Calculated properties

Fe2NiPd in P4/mmm by GGA-PBE => volume 13 Å^3/atom
MgSO4 in Pmn21 by HSE06 hybrid DFT => theoretical electronic band gap 7.8 eV
Nb2SrO6 in Pmm2, element: Li by r2SCAN meta-GGA => average binding energy of interstitial Li 1.57 eV/atom, V_avg for Li intercalation 1.57 V, volume increase of the Li-filled structure relative to the unfilled host 3.2 %, decomposition energy after filling with lithium (negative if stable) 46 meV per atom, maximum strain on full Li insertion 1.2 %
Nb9Se in P21/m by r2SCAN+rVV10 => volume 18 Å^3/atom
Ir2ULaSi6 in P4mm by GGA-PBE => volume 18 Å^3/atom
Cs3EuI5 in I4/mcm by GGA-PBE => volume 56 Å^3/atom
Lu2HfO4S in R-3m by GGA-PBE => enthalpy of formation -3.2 eV/atom
MgGa in P4/mmm by GGA-PBE => density ρ 4.06 g/cm³, signed distance to the hull of all other phases (positive above) 17 meV per atom, cohesive energy per atom 2.20 eV/atom, total DOS at the Fermi energy 0.36 per eV per atom
Hf3B4C in P63/mmc by r2SCAN meta-GGA => modulus of elasticity in shear 230.3 GPa, elastic modulus 529 GPa
CaAuBi in P63mc by r2SCAN+rVV10 => modulus of elasticity in shear 27 GPa, elastic modulus 71 GPa
YCoB4 in Cmmm by r2SCAN meta-GGA => density ρ 5.57 g/cm³, signed distance to the hull of all other phases (positive above) -11 meV per atom, total DOS at the Fermi energy 0.17 per eV per atom
AuLi3S2 in Ibam by HSEsol => volume 17 Å^3/atom [experiment: volume = 17.04 Å³/atom (153 K, diffraction)]
CuYTe2 in P3m1 by r2SCAN meta-GGA => density ρ 6.00 g/cm³, signed distance to the hull of all other phases (positive above) 25 meV per atom, cohesive energy per atom 4.20 eV/atom
LiCoSe2 in I-42d by r2SCAN+rVV10 => theoretical electronic band gap 0.0 eV
tetragonal HfO2 by GGA-PBE => enthalpy of formation -3.4 eV/atom [experiment: HfO2 (monoclinic, P21/c): formation enthalpy = -1144.7 kJ/mol, or -3.9547 eV/atom (298 K)]
CoKS2 in R-3m by GGA-PBE => theoretical electronic band gap 0.7 eV
AlAuTa in P4122 by r2SCAN meta-GGA => B0 190 GPa
CrMn3O6 in Ia-3 by r2SCAN+U => theoretical electronic band gap 0.6 eV
MoVF6 in Imma by r2SCAN+U => theoretical Eg^dir 1.41 eV
SnSrLi2S4 in I-42m by r2SCAN meta-GGA => density ρ 3.23 g/cm³, signed distance to the hull of all other phases (positive above) -21 meV per atom, cohesive energy per atom 3.93 eV/atom [experiment: density = 3.296 g/cm³ (tetragonal, calculated from X-ray cell)]
Pt2RhCo2 in P41212 by r2SCAN meta-GGA => net magnetization 1.2 Bohr magnetons per atom
HfMo in Pm-3m by GGA-PBE => density ρ 12.40 g/cm³, signed distance to the hull of all other phases (positive above) 164 meV per atom, cohesive energy per atom 6.32 eV/atom, total DOS at the Fermi energy 1.92 per eV per atom
Cu2UP2 in P-3m1 by r2SCAN meta-GGA => density ρ 8.40 g/cm³, signed distance to the hull of all other phases (positive above) -88 meV per atom, total DOS at the Fermi energy 0.28 per eV per atom
Cd2PtLa in Cmcm, compare: mixture by RPBE against the same mixture => RPBE energy relative to the mixture of competing phases -21 meV per atom